When Rb2Cu2SSe (Amm2) is calculated with r²SCAN, the volume is 32 Å³ per atom.
When TiPdNiGa (F-43m) is calculated with r2SCAN+rVV10, the volume is 14 Å³ per atom.
We ran GFN1-xTB (tight binding) on WSSe (R3m) (+0.5% biaxial strain in the (0001) plane) (remark: doubtful: it relaxed to a cell whose proportions differ from the given one's by over 8%) and found that its volume is 18 Å³ per atom.
We ran r²SCAN on RhAsSe (P213) (at 10 GPa) and found that its volume is 17 Å³ per atom.
We ran r²SCAN on AlB5N6 (P3m1) (+1.5% biaxial strain in the (0001) plane) and found that its volume is 7 Å³ per atom.
When Zr2AgZn (P4/mmm) is calculated with r²SCAN, the volume is 19 Å³ per atom.
When Cs2Ta2TeSSe4 (P1) is calculated with GGA-PBEsol, the volume is 30 Å³ per atom.
When Cs2TaOBr5 (I4mm) is calculated with r²SCAN, the volume is 35 Å³ per atom.
When WAlO4 (Cmmm) (-3% uniaxial strain along [001]) is calculated with PET-OMat-S (machine-learned potential) (remark: doubtful: it relaxed to a cell whose proportions differ from the given one's by over 8%), the volume is 10 Å³ per atom. As measured, unstrained WAlO4 (C2/m) has a volume of 9.78 Å³/atom (diffraction).
When Sr2SSe (R-3m) is calculated with PET-OMAD-S (machine-learned potential), the volume is 28 Å³ per atom.
We ran optB88-vdW on KAgC2 (P4/mmm) and found that its volume is 24 Å³ per atom.
When YGa2Cu3O6 (C2/m) is calculated with GGA-PBEsol (remark: doubtful: it relaxed to a cell whose proportions differ from the given one's by over 8%), the volume is 12 Å³ per atom.
When Ga2GeTe (I-42d) (+3% biaxial strain in the (001) plane) is calculated with HSE, the volume is 28 Å³ per atom.
When MgHg4Se5 (R3m) is calculated with GGA-PBEsol, the volume is 28 Å³ per atom.
We ran PET-OMat-S (machine-learned potential) on Hg2Cd3S2Te3 (R3m) and found that its volume is 32 Å³ per atom.
We ran MACE-MPA-0 (machine-learned potential) on Ir2PdPtO8 (Immm) and found that its volume is 11 Å³ per atom.
When YZn4Ag (F-43m) is calculated with MS2, the volume is 17 Å³ per atom.
When Ca2MgAsSb (Cmc21) (at 2 GPa) is calculated with GGA-PBEsol, the volume is 26 Å³ per atom.
When ZrCu2Ge (Fm-3m) is calculated with HSE, the volume is 15 Å³ per atom.
We ran AM05 on LaNi2P2 (I4/mmm) and found that its volume is 15 Å³ per atom. In the lab, it shows a volume of 15.47 Å³/atom (diffraction).
When Bi8Te3S9 (Pm) is calculated with HSE06+D3(BJ), the volume is 26 Å³ per atom.
We ran GGA-PBEsol on Mg4NiRh (Cmmm) (-2% biaxial strain in the (010) plane) and found that its volume is 16 Å³ per atom.
We ran LDA on CsNaMgSe2 (I-4m2) and found that its volume is 28 Å³ per atom.
We ran MACE-MPA-0 (machine-learned potential) on Y2AsN (P4/mmm) (at 5 GPa) and found that its volume is 19 Å³ per atom.
We ran mBEEF on NaCaSb (F-43m) and found that its volume is 34 Å³ per atom.
We ran PET-OMat-S (machine-learned potential) on ZnHg3Te4 (Amm2) and found that its volume is 35 Å³ per atom.
When Ni3In2Ge (P6/mmm) (-2.4% biaxial strain in the (11-20) plane) is calculated with GGA-PBEsol, the volume is 15 Å³ per atom.
When NiGeN2 (P63/mmc) is calculated with r²SCAN, the volume is 10 Å³ per atom.
When Pb3S2Se (I4/mmm) is calculated with r²SCAN, the volume is 28 Å³ per atom.
We ran LDA on Ca4BiTe2Br (I4/mmm) (at 1 GPa) and found that its volume is 29 Å³ per atom.
We ran r²SCAN on B2 NiMn (Pm-3m) and found that its volume is 12 Å³ per atom. Experiment gives it a volume of 13.23 Å³/atom (diffraction).
When Hg7S2Se2Te3 (R3m) is calculated with PET-OMat-S (machine-learned potential), the volume is 32 Å³ per atom.